Simulation summary

Crystal, Symmetry, Case, Functional, net magnetization [Bohr magnetons per atom], measured
LiCo6Bi4, P-6m2, -, PBEsol, 0.39, -
EuCd2Sb2, P-3m1, at 6 GPa, PBE, 1.40, "EuCd2Sb2 (trigonal layered, CaAl2Si2 type, P-3m1) at ambient pressure: saturation moment per atom 1.39 μB (single crystal, 1.8 K, SQUID magnetization)"